Calculated properties

formula & symmetry & method & volume [Å³ per atom] & experimental value \\
\hline
Mn4Ni3Cu8Au & Amm2 & DFT-r2SCAN & 12.3 & - \\
orthorhombic W$_{2}$SiO$_{6}$ & #70 & DFT-r2SCAN & 9.7 & - \\
rhombohedral Cd$_{2}$AlSbSe$_{2}$ & #160 & r2SCAN+rVV10 & 28.6 & - \\
Fe3Al2 & I41/amd & DFT-r2SCAN & 12.4 & - \\
trigonal SrGa$_{2}$O$_{3}$Cl$_{2}$ & #147 & r2SCANh & 16.5 & - \\
orthorhombic MnRu$_{3}$Ge$_{6}$ & #27 & DFT-r2SCAN & 15.3 & - \\
monoclinic LaNb$_{3}$Ga$_{2}$B$_{4}$ & #12 & DFT-r2SCAN & 14.8 & - \\
trigonal Ti$_{3}$C & #156 & DFT-r2SCAN & 14.3 & - \\
Co2Ru5 & R-3m & DFT-r2SCAN & 12.9 & - \\
triclinic Mn$_{4}$O$_{7}$ & #2 & r2SCAN+U & 10.1 & - \\
monoclinic PdRu$_{2}$O$_{4}$ & #14 & DFT-r2SCAN & 11.3 & - \\
HfPdGe & F-43m & DFT-r2SCAN & 18.9 & - \\
As2Te3 & P63cm & r2SCAN+rVV10 & 31.9 & As2Te3 (C2/m): volume = 28.25 Å³/atom (diffraction) \\
monoclinic CsLi$_{3}$TiS$_{4}$ & #11 & HSEsol & 24.2 & - \\
hexagonal Co$_{2}$NbTe$_{6}$ & #194 & r2SCAN+rVV10 & 24.0 & - \\
rhombohedral NiB$_{12}$ & #166 & DFT-r2SCAN & 7.1 & - \\